BC5Cl2MnO5 in Fdd2, no. 43, at 1 GPa by r2SCAN+rVV10 → mean atomic volume 15.1 Å³/atom; vs experimental value: BC5Cl2MnO5 (Fdd2) at ambient pressure: volume 17.30 Å³/atom (173 K, diffraction)
Ge6O in P-31m, no. 162 by r²SCAN → mean atomic volume 17.3 Å³/atom
Bi8PtRh2Zn in I4/mmm, no. 139 by GGA-PBEsol → mean atomic volume 25.4 Å³/atom
P2S6SbTl in P2_1, no. 4 by PET-MAD-S 1.6 (machine-learned potential) → mean atomic volume 25.3 Å³/atom